{"compound": "α-germanium(II) sulfide", "method": "optB88-vdW", "volume [Å3/atom]": 21.7, "expt.": "volume = 20.54 Å³/atom (diffraction)"}
{"compound": "Li2MoO3(TeO3)", "space_group": "No. 14", "method": "rev-vdW-DF2", "a-axis lattice constant [Å]": 5.371, "b-axis lattice constant [Å]": 13.115, "c-axis lattice parameter [Å]": 8.446, "β [°]": 124.91}
{"compound": "YbIn3", "space_group": "No. 221", "method": "GGA-PBEsol", "a-axis lattice constant [Å]": 4.557, "expt.": "a = 4.616 Å (ordered Cu3Au type)"}
{"compound": "chalcopyrite silver gallium disulfide", "method": "SCAN", "calculated bandgap [eV]": 1.48, "expt.": "band gap = 2.73 eV (chalcopyrite, 300 K)"}